Computed values

Q: What does AM05 give for orthorhombic AgScSTe [Pmm2]?
A: The formation energy per atom is -0.91 eV atom⁻¹.

Q: What does PET-OMat-S (machine-learned potential) give for tetragonal CuTa [P4/mmm]?
A: The formation energy per atom is 0.12 eV atom⁻¹.

Task: estimate the PBE result for tetragonal Sn2Cs2Cl3I3 [P-4m2] (remark: without LO-TO splitting).
Answer: highest Γ-point phonon frequency 165 cm⁻¹

Q: What does MACE-MPA-0 (machine-learned potential) give for Ti3C2Ge [P63/mmc] (+0.75% biaxial strain in the (0001) plane)?
A: The elastic strain energy is 1.837 meV/atom and the average in-plane stress (tensile positive) is 3.123 GPa.

Experimentally, AlGa2N3 (alloy, P63mc) has a band gap of 4.09 eV (film, photoluminescence peak).
Q: What does HSE06@PBE give for monoclinic AlGa2N3 [Cm] (+0.75% biaxial strain in the (001) plane)?
A: The calculated direct band gap is 3.810 eV.

Task: estimate the LDA result for NaMnBi [P4/nmm] (-0.75% biaxial strain in the (110) plane) (remark: doubtful: the result may have an error that comes from the set-up or the analysis).
Answer: conduction-band effective mass 1.23 m_e

Task: estimate the r²SCAN result for rhombohedral GaIn3S6 [R3] (-3% biaxial strain in the (0001) plane).
Answer: unit-cell edge length a 6.300 angstrom, lattice parameter c 17.89 angstrom, mass density 4.915 g/cc, average nearest-neighbour interatomic distance 2.470 angstrom, minimum first-shell coordination distance d_min of In 2.518 angstrom and longest In–neighbour distance in the first coordination sphere 2.702 angstrom

Q: What does rSCAN give for a sheet of WNbS4?
A: The density of states within about 0.2 eV of the Fermi energy is 0.406 states/eV per atom.

Q: What does LDA give for trigonal MoTaS2Se2 [P3m1] (-1.5% biaxial strain in the (0001) plane)?
A: The density of states within about 0.2 eV of the Fermi energy is 0.432 states/eV per atom.

Task: estimate the HSE06 result for hexagonal ScMgKH6 [P-6m2].
Answer: calculated direct band gap 2.250 eV

Task: estimate the PBEsol result for CoNi2Pd [P3m1].
Answer: magnetization M 0.85 μB per atom

Task: estimate the PBEsol result for fluorite-type CoSi2 [Fm-3m] (remark: without LO-TO splitting).
Answer: highest Γ-point phonon frequency 344 cm⁻¹

Q: What does PBEsol give for trigonal GeTiO4 [P-3m1]?
A: The calculated direct band gap is 2.885 eV.

In the lab, TiHfO4 (Pbcn) at ambient pressure shows a density of 7.21 g/cm³.
Q: What does LDA give for tetragonal TiHfO4 [I-4m2] (at 20 GPa)?
A: The unit-cell edge length a is 3.800 angstrom, the lattice parameter c is 9.340 angstrom, the mass density is 7.149 g/cc, the average nearest-neighbour interatomic distance is 1.913 angstrom, the minimum first-shell coordination distance d_min of O is 1.897 angstrom and the longest O–neighbour distance in the first coordination sphere is 2.077 angstrom.

Q: What does MACE-MPA-0 (machine-learned potential) give for monoclinic NbZrSc4Ba2O12 [Pm]?
A: The V/N is 13.0 A^3/atom.

Q: What does SevenNet-l3i5 (machine-learned potential) give for rhombohedral BiCsF4 [R-3m] (remark: without LO-TO splitting)?
A: The highest Γ-point phonon frequency is 422 cm⁻¹.

Task: estimate the PBE+D3(BJ) result for monoclinic Al6P2As3Sb [Cm] (+0.8% uniaxial strain along [001]).
Answer: directional harmonic mean hole mass ⟨1/mh*⟩⁻¹ 0.287 m_e

When InN (F-43m) is measured, the highest zone-centre phonon is 457 cm⁻¹ (film, Raman scattering).
Q: What does SevenNet-l3i5+D3(BJ) (machine-learned potential) give for InN (remark: without LO-TO splitting)?
A: The highest Γ-point phonon frequency is 567 cm⁻¹.

Task: estimate the PBEsol result for γ-Ag3SI (remark: without LO-TO splitting).
Answer: highest Γ-point phonon frequency 252 cm⁻¹

Q: What does PBEsol give for orthorhombic CaBaAsI [Pmm2] (on the lattice of BaCaPI)?
A: The average nearest-neighbour interatomic distance is 2.915 angstrom and the average distance from the As site to its 4 nearest neighbors is 2.877 angstrom.

Q: What does PBEsol give for orthorhombic MnIr [Cmmm] (remark: not the ground state)?
A: The density of states within about 0.2 eV of the Fermi energy is 1.009 states/eV per atom, the Fermi-surface average of vF is 4.392 10⁵ m/s, the spin polarisation near the Fermi level is 7.70 % and the largest on-site spin moment is 3.020 μ_B.

Task: estimate the PBE result for monoclinic NbTa2PO10 [Pm].
Answer: formation energy per atom -2.40 eV atom⁻¹

Q: What does PBEsol give for a sheet of Zr3SSe2Te3 (remark: doubtful)?
A: The density of states within about 0.2 eV of the Fermi energy is 0.250 states/eV per atom.

In experiments on ZnGeN2 (orthorhombic, Pna21), the band gap is 3.3 eV.
Q: What does HSE06 give for trigonal ZnGeN2 [P3m1]?
A: The calculated direct band gap is 0.339 eV.

Task: estimate the PBEsol result for zircon-type ScPO4 [I4_1/amd] (+1% biaxial strain in the (001) plane, other dimensions held).
Answer: static dielectric constant 11.9

Task: estimate the PBEsol result for tetragonal WSnO5 [I4mm].
Answer: calculated direct band gap 1.830 eV

Q: What does PBE give for a sheet of GeSnI4?
A: The electron affinity χ is 3.96 eV.

Q: What does SCAN give for Pb3HgVP4 [P-43m] (at 4 GPa) (remark: doubtful)?
A: The density of states within about 0.2 eV of the Fermi energy is 0.442 states/eV per atom.

Task: estimate the r²SCAN result for rhombohedral Sc2O3 [R3m] (-2.4% uniaxial strain along [11-20]).
Answer: conduction-band effective mass 0.84 m_e

Q: What does PBE+U give for orthorhombic Ni2K2CsO4 [Cmcm]?
A: The V/N is 17.6 A^3/atom.

Task: estimate the HSE06@PBE result for PbFCl-type BaFI.
Answer: calculated direct band gap 5.004 eV

Task: estimate the PBE result for orthorhombic CuPt [Cmmm].
Answer: formation energy per atom -0.10 eV atom⁻¹